Simulation summary

formula & symmetry & system & method & remark & result & lab value \\
\hline
Ti₃NbSi₄ & Pmmm & - & DFT (PBEsol) & - & atomic volume 14.5 Å^3/atom & - \\
Ni₅Co₄Fe₃ & Pmmm & - & DFT (PBE) & - & calculated electronic band gap 0.00 eV & - \\
InAuPdPt & Pmm2 & +1% biaxial strain in the (001) plane & DFT (PBE) & - & longest Pd–X distance (X = first-shell neighbor) 3.063 Å; relative change in the (001) interplanar spacing -1.038 % & - \\
BiSbTe₃ & P2₁/m & - & PBE+D3(BJ) & - & a-axis length 7.501 Å; b-axis length 4.327 Å; unit-cell parameter c 10.37 Å; density ρ 7.253 g/cc; mean nearest-neighbor separation 3.033 Å; conventional-cell β 103.9 degrees & - \\
Ga₅InNAs₅ & P3m1 & - & PET-OMAD-S (machine-learned potential) & - & elastic stiffness constant C44 30.50 GPa; VRH Poisson's ratio 0.358; Vickers hardness (empirical model) 3.220 GPa; longitudinal wave speed c_L in a polycrystal 4.203 km s⁻¹; S-wave velocity of the polycrystalline material 1.978 km s⁻¹; Θ_D (elastic) 237.9 K & - \\
In₂Ag₈AuSb & Amm2 & - & MACE-MPA-0 (machine-learned potential) & - & bulk elastic modulus 70 GPa & - \\
titanium(IV) oxide (anatase) & - & +2.4% biaxial strain in the (001) plane & GFN1-xTB (tight binding) & doubtful & hole effective mass (harmonic mean over directions) 1.340 mₑ & unstrained TiO2 (anatase, I41/amd): hole mass 0.8 m_e (298 K) \\
HfWSe₄ & - & atomically thin sheet & HSE03 & doubtful: this k-mesh is coarse for a metal & workfunction 5.82 eV & - \\
TiZrCa₂O₆ & P4mm & - & DFT (PBEsol) & - & ΔH_f -3.26 eV atom⁻¹ & - \\
CrFeCN & P3m1 & - & DFT (PBE) & - & calculated electronic band gap 0.00 eV & - \\
Al₄P₃Sb & Cm & +3.6% shear strain between [010] and [001] & HSE06@PBE & - & calculated smallest direct gap 1.369 eV & - \\
MoMnBiO₆ & C2 & - & r2SCAN meta-GGA & - & net magnetic moment μ 0.44 Bohr magnetons per atom & - \\
Mo₄W₃ & Fmmm & -1.6% biaxial strain in the (001) plane & CHGNet 0.3.0 (machine-learned potential) & - & E(ε) − E(0) 7.006 meV/atom; direction-averaged in-plane stress σ_ip (positive for tension) -4.419 GPa & - \\
MgBaAs & I4/mmm & - & SCAN & doubtful: it includes the strain energy of another functional's geometry & ΔH_f -0.42 eV atom⁻¹ & - \\
AlAuAsCl & R3m & - & DFT (PBE) & without LO-TO splitting & highest-frequency Γ mode without LO–TO splitting 373 cm^-1 & - \\
ZnBa₂N₂ & I4/mmm & -3% biaxial strain in the (100) plane, other dimensions held & DFT-LDA & doubtful: the gap is so narrow that the bands may be crossed or inverted & calculated smallest direct gap 0.080 eV & - \\
Cd₃SeTe₂ & I4̄m2 & - & GW (G0W0@PBE) & - & calculated smallest direct gap 1.138 eV & - \\
Zn₃CdMg₂O₆ & Cm & - & r2SCAN meta-GGA & - & a-axis length 11.97 Å; b-axis length 3.306 Å; unit-cell parameter c 7.836 Å; density ρ 5.010 g/cc; mean nearest-neighbor separation 1.984 Å; conventional-cell β 104.4 degrees & - \\
Ni₃Co₃Mn₂ & P4̄m2 & +2% uniaxial strain along [001] & DFT (PBE) & - & net magnetic moment μ 1.32 Bohr magnetons per atom & - \\
α-cobalt metal & P6₃/mmc & -1.6% biaxial strain in the (0001) plane & PW91 & - & calculated electronic band gap 0.00 eV & unstrained Co (P63/mmc): band gap 0 eV (a metal, no gap) \\
gallium sesquiselenide (Ga₂Se₃) & R3̄c & at 0.5 GPa & DFT (PBEsol) & - & atomic volume 21.1 Å^3/atom & Ga2Se3 (Cc) at ambient pressure: volume 24.56 Å³/atom (diffraction) \\
PdReSe4 & P3m1 & at 0.5 GPa & DFT-LDA & - & calculated electronic band gap 0.00 eV & - \\
K2NaAlF6 & Fm-3m & +2% biaxial strain in the (111) plane, other dimensions held & r2SCAN meta-GGA & - & static dielectric constant ε_0 7.0 & - \\
MoW₂Si₆ & C222 & +2% biaxial strain in the (001) plane & DFT (PBE) & - & a-axis length 4.705 Å; b-axis length 8.158 Å; unit-cell parameter c 6.549 Å; density ρ 8.351 g/cc; mean nearest-neighbor separation 2.562 Å; minimum distance from W to its nearest neighbors 2.579 Å & - \\
MoTiN₂ & Pmm2 & - & SevenNet-0 (machine-learned potential) & - & ΔH_f -1.01 eV atom⁻¹ & - \\
CdSbS₂Br & C2/m & - & HSE06@PBE & - & calculated electronic band gap 2.28 eV & - \\
SnCO4 & I-4 & - & revPBE & - & bulk elastic modulus 43 GPa & - \\
NbLiCl₃ & P6₃/mmc & - & revPBE & - & ΔH_f -1.09 eV atom⁻¹ & - \\
gallium monoselenide (GaSe) & - & atomically thin sheet & r2SCAN meta-GGA & without LO-TO splitting & highest-frequency Γ mode without LO–TO splitting 308 cm^-1 & - \\
BiIn3SeTe5 & Cm & - & PBE+D3(BJ) & - & atomic volume 30.0 Å^3/atom & - \\
Zn₄CdMg₃O₈ & Pm & +3% shear strain between [001] and [010] & SevenNet-0+D3(BJ) (machine-learned potential) & - & E(ε) − E(0) 1.292 meV/atom; τ 1.101 GPa & - \\
ZnCaO₂ & I4₁/amd & - & r2SCAN meta-GGA & - & atomic volume 11.9 Å^3/atom & - \\